[DFT (r2SCAN)] Zr4TaN4 (zirconium tantalum nitride) [I4/m], (001) face: DFT-r2SCAN adsorption energy of atomic hydrogen = -0.60 eV, *OH adsorption energy ΔE from r2SCAN = -1.856 eV, E_ads(H) − E_ads(OH) (r²SCAN) = 1.26 eV
[DFT (r2SCAN)] CO2 [R-3c]: atomic volume = 14.7 Å^3/atom [experiment: CO2 (Pa-3): volume 14.82 Å³/atom (150 K, diffraction)]
[DFT (r2SCAN)] Ga2GeS [Pna21]: magnetic moment per atom = 0.00 Bohr magnetons per atom
[DFT (r2SCAN)] orthorhombic BaGe2: crystallographic density Dx = 5.11 g/cm3, energy relative to the most stable decomposition products = -60 meV/atom, E_coh per atom = 3.90 eV/atom [experiment: density 5.14 g/cm³ (orthorhombic BaSi2 type)]
[DFT (r2SCAN)] Ba2CuIrO6 [I4/m]: magnetic moment per atom = 0.00 Bohr magnetons per atom
[r²SCAN+rVV10] intermetallic Ta2Mo3 [I4/mmm], (105) face: workfunction = 4.74 eV
[r²SCAN+rVV10] Na2HgF4 (sodium mercury fluoride) [I4_1/amd]: modulus of rigidity (G) = 21 GPa, Young modulus = 57 GPa
[r²SCAN+U+rVV10] V2O2(OH)3 [Cm]: saturation magnetisation μ_0M_s = 0.00 T, energy of the lowest non-ferromagnetic order relative to the ferromagnetic state = -6 meV per magnetic atom
[r²SCAN+rVV10] Al2Se3 (aluminum selenide) [Cc]: atomic volume = 24.8 Å^3/atom [experiment: volume 24.63 Å³/atom (diffraction)]
[r²SCAN+rVV10] LiHf5Te10 (lithium hafnium telluride) [P-1], (01-1) face: γ_surf = 0.23 J/m²
[HSEsol] Bi24SnGeO40 [P23]: heat of formation = -1.23 eV/atom
[hybrid DFT (HSE06)] Li4C3 [C2/m]: theoretical energy band gap = 1.62 eV
[DFT (r2SCAN)] Zr4Co2N (zirconium cobalt nitride) [Fd-3m]: modulus of rigidity (G) = 80 GPa, Young modulus = 205 GPa
[HSE06, as a correction to r²SCAN+rVV10] chalcopyrite-type CuPN2, (102) face (remark: a learned potential puts a cut that couldn't be used 0.13 J/m² lower): ionisation energy calculated with HSE06 = 5.97 eV, EA (HSE06, most stable surface) = 2.72 eV
[r²SCAN+rVV10] wurtzite-derived CdGeN2: crystallographic density Dx = 6.78 g/cm3, energy relative to the most stable decomposition products = -29 meV/atom, E_coh per atom = 3.89 eV/atom
[r²SCAN+rVV10] orthorhombic LaGaO3 [Pnma], (120) face: γ_surf = 1.57 J/m²
[HSE06+D3] BaCdSbF [P4/nmm]: magnetic moment per atom = 0.00 Bohr magnetons per atom
[DFT (r2SCAN)] Rb2Pd3S4 (rubidium palladium sulfide) [Fddd]: crystallographic density Dx = 4.57 g/cm3, energy relative to the most stable decomposition products = -68 meV/atom, E_coh per atom = 3.71 eV/atom
[DFT (r2SCAN)] ScZrGe4 (scandium zirconium germanide) [Amm2]: incompressibility = 99 GPa
[HSE06+D3] Ag2PbSeS2 [Cmc2_1]: theoretical energy band gap = 0.24 eV
[DFT (r2SCAN)] CuNi7S16 (copper nickel sulfide) [R-3]: maximum local moment m_max = 1.28 Bohr magnetons, saturation magnetisation μ_0M_s = 0.07 T, magnitude of the spin polarisation of the Fermi-level density of states = 10 %, energy of the lowest non-ferromagnetic order relative to the ferromagnetic state = -63 meV per magnetic atom
[DFT (r2SCAN)] intermetallic NiIr3 [I4/mmm], isolated Mg solute atom: solution enthalpy ΔH_sol of magnesium = -0.71 eV, dissolution energy of magnesium at saturation = 0.53 eV, ΔV per Mg atom = 3.7 Å³
[r²SCAN+rVV10] MgCdTe2 (magnesium cadmium telluride) [P-4m2], (001) face: γ_surf = 0.46 J/m²
[DFT (r2SCAN)] Ni3AlO6 [P-3m1]: crystallographic density Dx = 5.07 g/cm3, E_coh per atom = 5.04 eV/atom, DOS at EF = 0.19 per eV per atom